Computed values

## Pt4Cu2SiB2S10 in #17
r2SCAN results
atomic volume: 17.1 A^3/atom

## Sr2YN2 in R-3m
r2SCAN results
atomic volume: 22.5 A^3/atom

## NbRu2Ge in #225
PBEsol results
atomic volume: 14.4 A^3/atom

## Tb2MnO4(PO4) in I-4m2
r2SCAN+rVV10 results
atomic volume: 12.5 A^3/atom

## Hg2AsF6 in P321
r2SCAN+rVV10 results
atomic volume: 18.8 A^3/atom

## MoInPbKO6 in #146
r2SCAN results
atomic volume: 13.3 A^3/atom

## Ir3Y2Ge5 in #99
r2SCAN results
atomic volume: 18.2 A^3/atom

## ordered Hg0.5Cd0.5Te in #160
r2SCAN results
atomic volume: 35.3 A^3/atom

## TcMnO3 in #62
r2SCAN+U results
atomic volume: 10.8 A^3/atom

## nickel tellurite in #62
r2SCAN+U results
atomic volume: 11.7 A^3/atom

## TiCu2Gd2Sm2O10 in #14
r2SCAN+U results
atomic volume: 12.3 A^3/atom

## Ta6Ti2O11 in #164
r2SCAN+U results
atomic volume: 12.2 A^3/atom

## Cu3TiSc in #107
r2SCAN results
atomic volume: 14.7 A^3/atom

## NiSrC2 in #76
r2SCAN results
atomic volume: 13.8 A^3/atom

## K3Au2 in P42/mnm
r2SCAN results
atomic volume: 34.4 A^3/atom

## Co5FeW3Ti3CaNa2As9 in #8
r2SCAN results
atomic volume: 17.3 A^3/atom

## ZnIrZrCa7 in #129
r2SCAN results
atomic volume: 34.9 A^3/atom

## ZnV4N3 in P-6m2
r2SCAN results
atomic volume: 9.9 A^3/atom

## Rb2Te5 in #19
r2SCAN+rVV10 results
atomic volume: 38.5 A^3/atom

## Ga5CsTe8 in #119
r2SCAN+rVV10 results
atomic volume: 33.1 A^3/atom

## Ta3Mn in P4/mmm
r2SCAN results
atomic volume: 16.1 A^3/atom

## Sn4In in #191
PBEsol results
atomic volume: 26.6 A^3/atom

## Rh4Ru7Li in #187
r2SCAN results
atomic volume: 13.6 A^3/atom

## ScYTe2Se2 in #14
r2SCAN results
atomic volume: 27.9 A^3/atom

## perovskite NiLaO3 in #167
r2SCAN results
atomic volume: 11.3 A^3/atom
measured: volume 11.25 Å³/atom (diffraction)

## RuMgScH6 in #216
r2SCAN results
atomic volume: 8.2 A^3/atom

## AlSc4B6 in #65
r2SCAN results
atomic volume: 11.6 A^3/atom

## Be2GaC in P-3m1
r2SCAN results
atomic volume: 10.0 A^3/atom

## Be8YbAs2P4 in #71
r2SCAN results
atomic volume: 14.4 A^3/atom

## TiGeWO6 in #9
r2SCANh results
atomic volume: 11.9 A^3/atom

## Mo7Mn2Zn3Mg3ON14 in #156
r2SCAN results
atomic volume: 9.8 A^3/atom

## MoSeS in P63mc
HSE06+D3 results
atomic volume: 17.7 A^3/atom